DFT results

Task: estimate the PBE result for Co2NbGa (Fm-3m).
Answer: magnetic moment per atom 0.5 μB per atom
In experiments on Co2NbGa (Fm-3m), the saturation moment per atom is 0.4525 μB (5 K, SQUID magnetometry).

Task: estimate the r²SCAN+U result for orthorhombic KFe3O6 (Cmcm).
Answer: calculated bandgap energy 0.9 eV

Task: estimate the PBE result for monoclinic V3RuOs2Be2 (C2).
Answer: calculated bandgap energy 0.0 eV

Q: What does HSE06 give for SnBr2 (Pnnm)?
A: The calculated bandgap energy is 2.1 eV.
Experimentally, SnBr2 (Pnma) has a band gap of 3.4 eV.

Task: estimate the HSE06 result for monoclinic Zr2Te3Cl4 (Cm).
Answer: calculated min. direct gap 2.12 eV

Task: estimate the r²SCAN+D3 result for orthorhombic LuO(NO3) (Aem2).
Answer: E_f -1.8 eV atom⁻¹

Task: estimate the r²SCAN+rVV10 result for LiTbS2 (R-3m).
Answer: E_f -2.1 eV atom⁻¹

Q: What does r²SCAN+U+rVV10 fit to orders, mean field give for orthorhombic BaMnCl4 (Cmc2_1)?
A: The MFA antiferromagnetic transition temperature T_N by energy-mapping analysis is 90 K.

Q: What does r²SCAN give for rhombohedral CoRhF6 (R-3) (spin-unpolarized)?
A: The E_f is -2.0 eV atom⁻¹.

Task: estimate the r²SCAN result for tetragonal zinc metaarsenite (P4_2/mbc).
Answer: high-frequency dielectric constant ε∞ (r2SCAN) 3.85

Q: What does r²SCAN+U give for CuMnVO5 (C2/c)?
A: The magnetic moment per atom is 0.0 μB per atom.

Task: estimate the r²SCAN result for orthorhombic Nb2V3Si3B (Cmcm).
Answer: ρ_calc 6.13 g/cm3, E_compound − E_competing phases 5 meV/atom, cohesive energy (E_coh) 5.95 eV atom⁻¹ and N(EF) 0.53 per eV per atom

Task: estimate the r²SCAN+rVV10 result for Fe3Te (P4/nmm) (remark: the magnetic order is undecided).
Answer: largest local moment 2.92 μ_B, magnetisation μ0M 1.37 T, magnitude of the spin polarization at the Fermi level 47 % and min(E_non-FM) − EFM 2 meV per magnetic atom

Q: What does PBE give for α-quartz beryllium fluoride?
A: The ρ_calc is 2.17 g/cm3 and the cohesive energy (E_coh) is 5.27 eV atom⁻¹.
Experiment gives BeF2 (amorphous) a density of 1.986 g/cm³ (298 K). Experiment gives BeF2 (β-cristobalite, Fd-3m) a cohesive energy of 359.4 kcal/mol.

Task: estimate the r²SCAN result for NaCl-type zirconium monophosphide (spin-unpolarized).
Answer: V/N 19 A^3/atom
Experimentally, ZrP (Fm-3m) has a volume of 18.30 Å³/atom (diffraction).

Task: estimate the PBE result for SmOCl (P4/nmm).
Answer: E_f -3.1 eV atom⁻¹
Experiment gives SmOCl (P4/nmm) a formation enthalpy of -994.9 kJ/mol (powder, average of published experimental values).

Q: What does r²SCAN give for tetragonal GdCuAl3 (I4mm)?
A: The calculated bandgap energy is 0.0 eV.

Task: estimate the r²SCAN+rVV10 result for orthorhombic ordered Mg0.5Cd0.5S (Pna2_1).
Answer: magnetic moment per atom 0.0 μB per atom

Q: What does r²SCAN give for Tc4Al11 (P-1)?
A: The E_f is -0.5 eV atom⁻¹.

Q: What does PBE give for orthorhombic BaNiGe (Pnma)?
A: The ρ_calc is 5.82 g/cm3, the E_compound − E_competing phases is -44 meV/atom, the cohesive energy (E_coh) is 3.96 eV atom⁻¹ and the N(EF) is 0.68 per eV per atom.

Task: estimate the r²SCAN+U result for rhombohedral Na2Mn(CO3)2 (R-3m).
Answer: calculated bandgap energy 3.7 eV

Task: estimate the r²SCAN result for LiYZr2O6 (Pmn21).
Answer: V/N 13 A^3/atom

Task: estimate the r²SCAN result for Rb4F7 (I23).
Answer: shear modulus of elasticity 5 GPa and Young's modulus (Y) 15 GPa

Q: What does PBE give for orthorhombic ordered CsBr0.2Cl0.8 (Cmm2)?
A: The E_f is -1.9 eV atom⁻¹.